AM05 gives MoP (P-6m2) (at 4 GPa) a DOS near EF (about ±0.2 eV) of 0.366 states/eV per atom, an average band velocity magnitude at EF of 6.549 10⁵ m/s, a direction-averaged Drude plasma frequency of 5.696 eV, an in-plane Drude plasma frequency of 5.383 eV, a Drude plasma energy ħω_p along the c axis of 6.273 eV and a directionally averaged resistivity–mean free path product of 10.89 10⁻¹⁶ Ω m².

PET-MAD-S 1.6 (machine-learned potential) predicts that HfSiC2 (P-4m2, no. 115) (remark: without LO-TO splitting) has a top zone-centre optical mode of 749 cm⁻¹.

PET-OMAD-S (machine-learned potential) gives InGa2AlAs4 (P-4m2, no. 115) a C44 of 41.75 GPa, a Poisson's ratio (Hill) of 0.281, an empirically estimated Vickers hardness of 4.779 GPa, a speed of sound (longitudinal, polycrystalline) of 4.558 km/s, a transverse acoustic velocity vT in polycrystalline form of 2.515 km/s and an elastic-constant Debye temperature TD of 288.9 K.

In experiments on Li2CuSn (F-43m), a = 6.282 Å (powder X-ray diffraction). PBEsol predicts that Li2CuSn (F-43m, no. 216) has a cell parameter a of 6.215 Å, a theoretical density of 5.426 g cm⁻³ and a mean NN distance of 2.691 Å.

When PdIn (Pm-3m) is measured, the formation enthalpy is -122.8 kJ/mol, or -0.6364 eV/atom (powder, 320 K, liquid-tin solution calorimetry). PET-OMAD-S (machine-learned potential) gives B2 PdIn a heat of formation of -0.53 eV per atom.

PBEsol predicts that Na2ZnGe (F-43m) has a wavenumber of the lowest-lying optical phonon at the Brillouin zone centre (negative if imaginary) of 117.5 cm⁻¹.

EAM (force field) gives PtCuAl3 (P3m1) (remark: doubtful: it relaxed to a cell whose proportions differ from the given one's by over 8%) a GH of 12.62 GPa, an isotropic Young's modulus in the Voigt–Reuss–Hill (VRH) scheme of 36.12 GPa, a C11 of 108.7 GPa, a C12 of 99.81 GPa, a C13 of 59.97 GPa and a C33 of 129.9 GPa.

PBE+D3(BJ) predicts that wurtzite aluminum nitride (P63mc, no. 186) (-2% biaxial strain in the (0001) plane) has an electron effective mass m* of 0.31 mₑ.

Experiment gives unstrained HfC (cubic, Fm-3m) a density of 12.7 g/cm³. PBEsol gives rock-salt hafnium carbide (Fm-3m, no. 225) (-3% uniaxial strain along [001]) a theoretical density of 13.21 g cm⁻³, a mean NN distance of 2.234 Å, a min. C–1NN distance of 2.234 Å, a largest C–ligand distance in the first coordination shell of 2.315 Å and a ⟨ε⊥⟩ of 0.511 %.

PBEsol predicts that Al3InP4 (P-43m, no. 215) has a speed of sound (longitudinal, polycrystalline) of 6.674 km/s, a transverse acoustic velocity vT in polycrystalline form of 3.675 km/s and an elastic-constant Debye temperature TD of 438.1 K.

PBE predicts that minrecordite CaZnC2O6 has an electron effective mass m* of 1.00 mₑ.

Measurements on unstrained SrTe (Fm-3m) find a smallest direct gap of 3.6 eV (optical spectroscopy). HSE06@PBE predicts that rock-salt strontium telluride (-3% uniaxial strain along [001]) has a calculated smallest direct gap of 3.134 eV.